[PBEsol+DMFT] Nb4Mo2Co7 [R3m], +1.2% biaxial strain in the (0001) plane: largest lasting moment of a d shell in the paramagnet = 0.559 μB, largest instantaneous moment of a d shell = 1.802 μB, mass enhancement of the quasiparticles = 1.406
[r²SCAN+D3(BJ)] Zr2VS4Se2 [P3m1], at 4 GPa: calculated band gap = 0.0 eV
[SevenNet-l3i5 (machine-learned potential)] W5S6 [No. 163] (remark: without LO-TO splitting): top optical phonon = 476 cm-1
[r2SCAN] CdNa2Br4 [No. 65], -0.75% uniaxial strain along [001]: volume = 29 Å³/atom
[PBEsol] GaZnNi4Hf2 [No. 164]: reflectance at 589 nm = 47.58 %, refractive index at 589 nm = 2.703, extinction coefficient at 589 nm = 2.630, refractive index at 193 nm = 1.369, extinction coefficient at 193 nm = 2.259
[r2SCAN] Au6PdTi [No. 12], +1% uniaxial strain along [100]: longest distance from Ti to its first shell of neighbours = 2.898 Å, mean transverse strain = -0.426 %
[MN12-L] Al5Pt2Ti [No. 139]: density of states within about 0.2 eV of the Fermi level = 0.274 states/eV per atom
[PBEsol+D3(BJ)] InNaO2 [No. 166], -2.4% uniaxial strain along [1-100]: calculated smallest direct gap = 2.229 eV; vs measured: unstrained InNaO2 (R-3m): band gap 3.9 eV (powder)
[PBEsol] NiTi4Hf2Sb [No. 6], +0.8% biaxial strain in the (100) plane: volume = 17 Å³/atom
[PBEsol] PbSiP2 [No. 122]: volume = 22 Å³/atom
[HSE06] CoPt2W [No. 63], at 4 GPa: calculated band gap = 0.0 eV
[vdW-DF2] AuLaZn2Te4 [No. 10], at 4 GPa (remark: doubtful: the cells may differ in a second way, such as a distortion that only some of them made, so their differences needn't come from the stated change): density of states within about 0.2 eV of the Fermi level = 0.136 states/eV per atom
[HSE06] NbTaSr2N2O4 [No. 79]: lattice constant a = 5.572 Å, lattice constant c = 8.548 Å, density = 6.772 g/cm³, mean distance to the nearest neighbour = 2.049 Å
[r²SCAN+D3(BJ)] SO2 [No. 1]: volume = 17 Å³/atom; vs measured: SO2 (Aea2): volume 18.45 Å³/atom (143 K, diffraction)
[HSE06] SnZr2C [No. 194], on the lattice of Zr2GeC: bulk modulus = 208 GPa
[HISS] Sb2AsTe [No. 12], +3% shear strain between [010] and [100]: calculated band gap = 0.0 eV